Simulation summary

band alignment (HSE06, as a correction to r2SCAN) gives the gamma-dicalcium silicate(010) surface (against: SiC) (remark: about 0.4 eV less on a face of like energy) a CBO with respect to cubic SiC (HSE06) of 4.34 eV.
HSE06 hybrid DFT gives Cu2ZnSiSe3S [Cm] a calculated smallest direct band-gap energy Eg,dir of 1.82 eV.
r2SCAN meta-GGA predicts that Pd5InSe [P4/mmm] has an E_form of -0.41 eV per atom.
r2SCAN meta-GGA predicts that KBaPrWO6 [F-43m] has a mass density of 6.34 g/cm³ and a formation energy with respect to competing phases of 22 meV per atom.
r2SCAN+rVV10 predicts that Sb4Te5S [Cm] has a magnetization M of 0.00 Bohr magnetons per atom.
r2SCAN+rVV10 predicts that Zr2Fe3Al [P63/mmc] has a magnetization M of 0.00 Bohr magnetons per atom.
r2SCAN+rVV10 predicts that ScAg2 [I4/mmm] has a mass density of 7.90 g/cm³, a formation energy with respect to competing phases of -56 meV per atom, a cohesive energy (E_coh) of 3.81 eV per atom and a total DOS at the Fermi energy of 0.36 per eV per atom.
r2SCAN meta-GGA predicts that interstitial O in Ba6ZnHf(BO3)6 [R-3] has an E_bind (single O interstitial) of -0.78 eV, an excess volume of the cell with one added O atom over the pristine cell of 19.9 Å^3 and a net cell magnetic moment change ΔM for one added O atom of 0.00 μB.
Experimentally, P (P-1) has a band gap of 1.9 eV (fibrous red phosphorus). HSE06 hybrid DFT predicts that white phosphorus [P-1] has a calculated energy gap of 3.77 eV.
DFT (PBEsol) gives the (101) surface of TiTa8 [I4/mmm] a work function φ of 3.89 eV.
r2SCAN meta-GGA gives the WSi(201) surface [P213] a work function φ of 4.58 eV.
DFT (PBEsol) gives the Zr3Ti2Si3(11-22) surface [P63/mcm] a specific surface energy of 2.23 J m⁻².
HSE06+TS (on r2SCAN+D4's structures) gives SbSe2 [C2/m] (scheme: MBD-FI, parts: layers) an exfoliation energy per unit area (HSE06+TS-vdW) of 18.0 meV Å⁻².
r2SCANh gives PdSi26C27 [F-43m] an E_form of -0.21 eV per atom.
HISS predicts that MgAl2Se4 [R-3m] has a calculated bandgap energy Eg from HISS of 2.58 eV and a calculated excess of the smallest direct bandgap over the fundamental bandgap at the HISS level of 0.00 eV.
Measurements on Zr (α, P63/mmc) find a work function of 4.05 eV. r2SCAN meta-GGA gives the alpha-zirconium(11-20) surface [P63/mmc] a work function φ of 3.07 eV.
As measured, Cu3TaSe4 (P-43m) has a band gap of 2.43 eV (powder, optical absorption). r2SCAN meta-GGA predicts that sulvanite-type copper tantalum selenide [P-43m] has a calculated energy gap of 1.78 eV.
r2SCAN+rVV10 predicts that ScRhIn [P-62m] has a cell volume per atom of 18.4 Å3/atom.
DD-r2SCANH with spin-orbit coupling gives Cd3(AsO4)(BO3) [Pna21] an offset of the lowest direct gap above the band gap computed with DD-r²SCANH of 0.23 eV.
r2SCAN meta-GGA predicts that the Ti7Ta8PtC16(30-2) surface [P-1] has a specific surface energy of 1.55 J m⁻².
r2SCAN+rVV10 gives La4SnI5 [C2/m] a cell volume per atom of 39.8 Å3/atom.
r2SCAN, against HSE06's band edges gives Cl in an interstitial position in sinoite (disilicon dinitride oxide) an EC − ED of 5.24 eV, a depth of the defect's deepest level from the nearer band edge of 2.01 eV and an acceptor energy level EA measured from the top of the valence band of 2.01 eV.
r2SCAN meta-GGA gives the Sc4Sb3Se(201) surface [Cmmm] a H2 adsorption energy ΔE_ads in the molecular state from r2SCAN of -0.20 eV.
DFT (PBEsol) gives CrTi15N16 [Im-3m] a shear modulus μ of 199 GPa and a Young's modulus of elasticity of 488 GPa.